Simulation summary

When triclinic LaMoO5 (P-1) is calculated with DFT-r2SCAN, the computed band-gap energy is 2.20 eV. We ran DFT-HSE06 on trigonal LiAsTeO6 (P321) and found that its computed band-gap energy is 3.70 eV. We ran DFT-r2SCAN on monoclinic GdSnTaO6 (P21/c) and found that its computed band-gap energy is 3.60 eV. We ran DFT-HSE06 on AgVF6 (R-3) and found that its computed band-gap energy is 3.02 eV. We ran DFT-HSE06 on orthorhombic SrCu3O4 (Cmmm) and found that its computed band-gap energy is 2.83 eV. We ran G0W0 with spin-orbit coupling on monoclinic Ag2HgGeSe2S2 (C2) and found that its computed band-gap energy is 1.05 eV. When monoclinic ordered AgAlTe1.5S0.5 (C2) is calculated with r2SCAN+rVV10, the computed band-gap energy is 1.70 eV. When tetragonal ordered LiCuHg0.5Zn0.5SnS4 (P-4) is calculated with DFT-HSE06, the computed band-gap energy is 1.83 eV. When AlSbTeO6 (P312) is calculated with DFT-HSE06, the computed band-gap energy is 2.89 eV. We ran DFT-r2SCAN on orthorhombic FeBAs (Cmcm) and found that its computed band-gap energy is 0.00 eV. When inverse perovskite La3SnN is calculated with r2SCAN+rVV10, the computed band-gap energy is 0.00 eV. When trigonal RbNaTl2V2O7 (P3) is calculated with DFT-HSE06, the computed band-gap energy is 3.21 eV. When cubic Li2MgGe (F-43m) is calculated with DFT-r2SCAN, the computed band-gap energy is 0.24 eV. When triclinic Ba6V12O35(O2) (P1) is calculated with G0W0 with spin-orbit coupling, the computed band-gap energy is 5.05 eV. When clinopyroxene ZnSiO3 (C2/c) is calculated with DFT-HSE06, the computed band-gap energy is 5.54 eV. When monoclinic CaGa4O7 (C2/c) is calculated with DFT-HSE06, the computed band-gap energy is 4.48 eV. When triclinic ordered HfGe0.5Si0.5O4 (P-1) is calculated with DFT-HSE06, the computed band-gap energy is 6.33 eV. When rhombohedral Ca2Lu2O5 (R-3m) is calculated with DFT-HSE06, the computed band-gap energy is 4.85 eV. When orthorhombic BaLa9As8SeS (Pmmm) is calculated with r2SCAN+rVV10, the computed band-gap energy is 0.00 eV. We ran optB86b-vdW on LuCuO2 (R-3m) and found that its computed band-gap energy is 2.47 eV. Experiment gives SnSeS (alloy, P-3m1) a band gap of 1.59 eV (nanostructure, diffuse reflectance). When cubic SnSeS (F-43m) is calculated with DFT-HSE06, the computed band-gap energy is 1.33 eV. Experiment gives ZnGeN2 (Pna21) a band gap of 3.2 eV. When chalcopyrite zinc germanium nitride is calculated with an optimally tuned hybrid with spin-orbit coupling, the computed band-gap energy is 3.25 eV. When tetragonal RbBeP (P4/nmm) is calculated with DFT-HSE06, the computed band-gap energy is 1.81 eV. We ran DFT-r2SCAN on cubic V3Ru (Fm-3m) and found that its computed band-gap energy is 0.00 eV. When Ni3Ir13 (Amm2) is calculated with DFT-r2SCAN, the computed band-gap energy is 0.00 eV. We ran GW (G₀W₀@r2SCAN) on triclinic Mg16Sb8N23F (P1) (start: r²SCAN) and found that its computed band-gap energy is 2.89 eV. When tetragonal Cu3Cd2In3Si4S16 (P-4) is calculated with DFT-HSE06, the computed band-gap energy is 2.62 eV. We ran DFT-HSE06 on Mn3VS4 (R-3m) and found that its computed band-gap energy is 2.22 eV. We ran DFT-HSE06 on spinel-type lithium molybdate and found that its computed band-gap energy is 5.47 eV. We ran an optimally tuned hybrid with spin-orbit coupling on tetragonal Sc2HfPt3SnSb2 (I-4m2) and found that its computed band-gap energy is 0.88 eV. When Ag2MgSn2Cl8 (C2/m) is calculated with DFT-HSE06, the computed band-gap energy is 4.10 eV. When Ga2O3 (β, C2/m) is measured, the band gap is 4.8 eV (298 K). We ran DFT-HSE06 on monoclinic gallium(III) oxide (Ga2O3) (C2/c) and found that its computed band-gap energy is 3.79 eV.